Formula  Symmetry  System  Functional  Remark  Result  observed
hexagonal B₂Re  -  -  DFT-r2SCAN  -  volume 9.1 Å³/atom  volume = 9.08 Å³/atom (diffraction)
β-Li3PO4  Pmn21  -1.5% biaxial strain in the (100) plane  DFT-PBE  -  lowest optical phonon at the zone centre (negative if imaginary) 162.0 cm⁻¹; mean electronic relative permittivity 2.541; long-wavelength refractive index (mean over directions) 1.594  unstrained Li3PO4 (lithiophosphate, Pmn21): refractive index = 1.55 (at 589 nm, least principal value)
PbSi2C3  P63mc  -3% biaxial strain in the (11-20) plane  DFT-PBEsol  -  strain normal to the (11-20) plane 1.636 %  -
rutile HfO₂  -  -  PET-OMat-S (machine-learned potential)  -  energy relative to the Pca21 structure -7.07 meV/atom  -
monoclinic Hf₂S₆Ti  C2/m  -1% isotropic strain within the (001) plane  DFT (LDA)  -  volume 19.2 Å³/atom  -
tetragonal BaCaHfO₆Zr  I4̄  -  MACE-MPA-0 (machine-learned potential)  -  formation energy -3.42 eV/atom  -
tetragonal Ba₃Hf₂O₉Ta  P4/mmm  -  DFT (LDA)  doubtful  density of states within about 0.4 eV of the Fermi level 0.148 states/eV per atom  -
rhombohedral N₂SnZn  R3̄m  -  DFT-r2SCAN  doubtful: it includes the strain energy of another functional's geometry  formation energy 0.16 eV/atom  -
monoclinic AlCu₄In₃O₈  C2/m  +1.5% isotropic strain within the (001) plane  vdW-DF-cx  -  calculated smallest direct gap 0.643 eV  -
monoclinic BaO₃P  P2₁/c  ε_[100] = -1.5%, uniaxial  DFT-PBEsol  -  hole mass (harmonic mean over directions) 3.071 m_e; energy relative to the unstrained cell 0.508 meV/atom; uniaxial stress, positive in tension -0.561 GPa  -
monoclinic Al₄F₃N₃  C2  -2% isotropic strain within the (001) plane  DFT-PBE  -  volume 9.7 Å³/atom  -
orthorhombic Ag₅Bi₂Cu  Pmm2  -  MACE-MPA-0 (machine-learned potential)  -  volume 20.7 Å³/atom  -
BrNZr  -  2D slab, biaxially strained in plane by +2%  SevenNet-l3i5+D3(BJ) (machine-learned potential)  -  lowest optical phonon at the zone centre (negative if imaginary) 39.44 cm⁻¹  -
NiAlCo  P3m1  -  DFT-PBEsol  -  volume 11.4 Å³/atom  -
TaNb4CN4  Amm2  +0.75% shear strain between [010] and [100]  DFT-r2SCAN  -  calculated band gap 0.00 eV  -
tetragonal AgIO₄  I4̄2m  +1.6% isotropic strain within the (001) plane  HSE06@PBE  -  calculated smallest direct gap 2.448 eV  -
tetragonal F₆Li₂Ti  P4₂/mnm  -  mBJ  -  calculated smallest direct gap 5.966 eV  -
tetragonal LaNaO₆Ti₂  P4/mmm  -  TASK  -  calculated band gap 2.83 eV  -
hexagonal HfMo₂N₃  P6₃/mmc  -  DFT (LDA)  -  density of states within about 0.4 eV of the Fermi level 0.348 states/eV per atom  -
AlB3N4  Imm2  at 3 GPa  DFT (LDA)  doubtful  hole mass (harmonic mean over directions) 1.158 m_e  -
S₂Se₄Ta₃  -  2D slab  DFT-PBE  -  density of states within about 0.2 eV of the Fermi level 0.511 states/eV per atom  -
tetragonal C₂GeSi₃  I4̄m2  -  DFT (LDA)  -  bulk modulus 150 GPa  -
monoclinic N₃Sc₂Y  C2/m  +1% isotropic strain within the (100) plane  PET-OMat-S (machine-learned potential)  -  volume 12.8 Å³/atom  -
monoclinic Nb₂NiO₈Sn  C2/m  +0.5% isotropic strain within the (001) plane  DFT-PBE  -  lattice constant a 8.945 Å; lattice constant b 5.951 Å; lattice constant c 6.373 Å; density 4.810 g/cm³; mean distance to the nearest neighbour 1.883 Å; shortest distance from O to its first shell of neighbours 1.777 Å  -